First-principles data

With vdW-DF2, we obtain for W4CuAgGa2 intermetallic (space group Pm) a theoretical bandgap energy of 0.00 eV.
With HSE06, we obtain for MgTe (space group Fm-3m) (+1% uniaxial strain along [001], other dimensions held) an average nearest-neighbor distance of 2.962 angstrom, a minimum first-shell distance around Te of 2.962 angstrom and a maximum first-shell Te–neighbour separation r_max of 2.992 angstrom.
With r2SCAN+D3(BJ), we obtain for As2 S2 Se1 (space group R-3m) an elastic stiffness constant C13 of 18.01 GPa, an elastic stiffness constant C33 of 41.65 GPa, an elastic stiffness constant C44 of 18.92 GPa and a Voigt-Reuss-Hill Poisson ratio ν_VRH of 0.234.
With vdW-DF2, we obtain for La6FeBi2 (space group P-62m) (on the lattice of Y6FeBi2) a density of electronic states g(E) within roughly 0.2 eV on either side of the Fermi level of 1.559 states/eV per atom.
With GGA-PBEsol, we obtain for BaMn2Al2 intermetallic (space group I4/mmm) (remark: without LO-TO splitting) a highest phonon wavenumber at q = 0 (without LO–TO splitting) of 275 cm^-1.
With SevenNet-l3i5 (machine-learned potential), we obtain for strontium copper tungstate (Sr2CuWO6) (space group C2/m) a V/N of 13.2 Å3/atom. As measured, Sr2CuWO6 (I4/m) has a volume of 12.40 Å³/atom (diffraction).
With r²SCAN, we obtain for C1 N4 Si2 (space group Aea2) (-0.5% [010] uniaxial strain) an electron effective mass m* of 1.00 m_e.
Calculations on TiPdSi (space group P63mc) with HSE06 yield a vt (polycrystal) of 3.316 km/s and a Debye temperature from elastic wave velocities of 446.9 K.
Calculations on Pd3 Se7 Ta1 Te1 (space group Pm) (+2.4% [001] uniaxial strain, lateral dimensions fixed) with r2SCAN+SOC yield a density of electronic states g(E) within roughly 0.4 eV on either side of the Fermi level of 0.366 states/eV per atom.
With CHGNet 0.3.0 (machine-learned potential), we obtain for the vanadium molybdenum oxide V2MoO6 (space group P-31m) (+1.2% equibiaxial strain in (0001)) an elastic strain energy of 1.791 meV atom⁻¹ and a mean in-plane stress (negative in compression) of 2.166 GPa.
Calculations on B1 C3 Nb3 (space group Imm2) with BEEF-vdW yield a theoretical bandgap energy of 0.00 eV.
With HSE06, we obtain for the platinum zinc silicide Pt2ZnSi2 (space group C2/m) a formation energy of -0.63 eV per atom.
Calculations on Y2Pt intermetallic (space group Pnma) with HSE06 yield a theoretical bandgap energy of 0.00 eV.
With PET-MAD-S 1.6 (machine-learned potential), we obtain for Ag1 Fr3 Na2 P1 Sb1 (space group R3m) a formation energy of -0.32 eV per atom.
With PET-OMAD-S+D3(BJ) (machine-learned potential), we obtain for Cd1 S1 Se1 Zn1 (space group P6_3mc) (-2% equibiaxial strain in (10-10)) an elastic strain energy of 5.369 meV atom⁻¹ and a mean in-plane stress (negative in compression) of -1.864 GPa.
Calculations on H1 La2 Li1 O3 (space group Immm) (+4.5% shear, axes [100] and [010]) with r²SCAN yield a hole effective mass (harmonic mean over directions) of 0.972 m_e, an elastic strain energy of 5.009 meV atom⁻¹ and a shear stress τ of 2.896 GPa.
Calculations on the indium aluminum antimonide In5AlSb6 (space group C222) with PET-MAD-S 1.6 (machine-learned potential) (remark: without LO-TO splitting) yield a highest phonon wavenumber at q = 0 (without LO–TO splitting) of 292 cm^-1.
With rev-vdW-DF2, we obtain for the lutetium zirconium arsenide Lu3ZrAs4 (space group Cmmm) a V/N of 21.9 Å3/atom.
Calculations on the platinum palladium nickel silicide PtPd3Ni2Si3 (space group Amm2) (+0.75% equibiaxial strain in (001)) with r²SCAN yield a maximum first-shell Pd–neighbour separation r_max of 2.907 angstrom and a strain component in the direction normal to (001) of -0.912 %.
With HSE12s, we obtain for TaWNbC3 (space group P3m1) a density of electronic states g(E) within roughly 0.2 eV on either side of the Fermi level of 0.322 states/eV per atom.
With B3LYP, we obtain for delafossite YCuO2 (space group R-3m) (+1% biaxial strain in the (0001) plane) a theoretical bandgap energy of 4.52 eV. When unstrained YCuO2 (phase not stated) is measured, the optical gap is 3.5 eV.
Calculations on EuAuBi intermetallic (space group P6_3/mmc) with HSE06 yield a density of electronic states g(E) within roughly 0.2 eV on either side of the Fermi level of 0.054 states/eV per atom, a spin polarization ratio near the Fermi energy of 68.58 % and a highest spin moment of any atom of 6.721 Bohr magnetons.
Calculations on Al3 S2 Sb1 Se1 (space group Cm) with rev-vdW-DF2 yield a formation energy of -0.39 eV per atom.
With HSE06, we obtain for Pd3Ga7 (space group Im-3m) (remark: doubtful) a density of electronic states g(E) within roughly 0.4 eV on either side of the Fermi level of 0.184 states/eV per atom.
With HSE06, we obtain for As2 Ga4 N1 P1 (space group P-4m2) a theoretical bandgap energy of 0.75 eV.
With LDA, we obtain for CO2 (space group Pbcn) (at 6 GPa) (remark: doubtful: the pseudopotential, basis or grid may have caused an error) a theoretical min. direct gap of 7.071 eV.
With r²SCAN, we obtain for Ni7Ag4 (space group C2/m) (on the lattice of Pt7Ag4) a density of electronic states g(E) within roughly 0.4 eV on either side of the Fermi level of 1.039 states/eV per atom, a spin polarization ratio near the Fermi energy of -68.47 % and a highest spin moment of any atom of 0.746 Bohr magnetons.
With LDA, we obtain for ordered In0.4Ga0.6N (space group R3m) a theoretical min. direct gap of 0.191 eV. As measured, In0.4Ga0.6N (alloy, P63mc) has a band gap of 2.05 eV (film, optical transmission).
With GGA-PBEsol, we obtain for Pd3Pt2Ni3 intermetallic (space group R3m) (P = 8 GPa) a magnetization M of 0.44 Bohr magnetons per atom.
With HSE06, we obtain for Al1 F2 H4 Lu1 (space group I4/mmm) a theoretical bandgap energy of 3.95 eV.
With B1WC, we obtain for the hafnium tin platinum sulfide HfSn2PtS8 (space group P3m1) ((0001) plane strained biaxially by +3.6%, remaining dimensions unchanged) an optical absorption threshold at 10 per micron of 2.264 eV, an optical reflectance for 589 nm light of 30.13 %, a n at 589 nm of 3.429, a k at 589 nm of 0.122, a n at 193 nm of 2.541 and a k at 193 nm of 1.841.
Calculations on C1 N4 Nb1 Ti4 (space group R3m) with GFN1-xTB (tight binding) yield a V/N of 8.7 Å3/atom.